Within r²SCAN, tetragonal Al3N2As (space group I-4m2) ((001) plane strained biaxially by +1.5%, remaining dimensions unchanged) is found to have a softest optical mode frequency at q = 0 (negative if unstable) of 150.8 1/cm. When unstrained InSe (P63/mmc) is measured, the band gap is 1.34 eV (single crystal, 17 K, optical absorption edge). beta-InSe ((0001) plane strained biaxially by +2%, remaining dimensions unchanged) was studied in PBEsol+D3 (remark: doubtful: the gap is so narrow that the bands may be crossed or inverted), where its computed E_g equals 0.06 eV. Within LDA, tetragonal Ti3Mo2Cu (space group P4/mmm) is found to have a N(E) within ~0.2 eV of E_F of 1.065 states/eV per atom. Within PET-OMat-S (machine-learned potential), BaCaMn4Sb4 (space group Pm) (remark: doubtful: it relaxed to a cell whose proportions differ from the given one's by over 8%; without LO-TO splitting) is found to have a highest Γ-point phonon frequency of 235 1/cm.